DFT results

In experiments on AlAs (F-43m), the volume is 22.67 Å³/atom (diffraction). According to DFT-PBEsol, zinc-blende AlAs (F-43m) has a volume of 23 Å³ per atom.

At the DFT-PBEsol level, In₆As₅N (P31m, No. 157) (biaxial ε∥ = +1%, (101̄0) plane) shows a volume of 26 Å³ per atom.

According to DFT-r2SCAN, CsCuCl₂ (P4/nmm, No. 129) has a volume of 28 Å³ per atom.

At the optB86b-vdW level, AgLaSn (P4/nmm, No. 129) shows a volume of 27 Å³ per atom.

According to DFT-HSE06, ordered Sr₀.₅Ca₀.₅CuSi (P4mm, No. 99) has a volume of 21 Å³ per atom.

According to DFT-PBEsol, IrPdGe₄ (P4/mmm, No. 123) has a volume of 17 Å³ per atom.

Measurements on LiCu2Si (Fm-3m) find a volume of 12.04 Å³/atom (diffraction). According to DFT-PBEsol, LiCu₂Si (Fm3̄m, No. 225) has a volume of 11 Å³ per atom.

According to DFT-r2SCAN, InAl₂P₂As (P3m1, No. 156) has a volume of 23 Å³ per atom.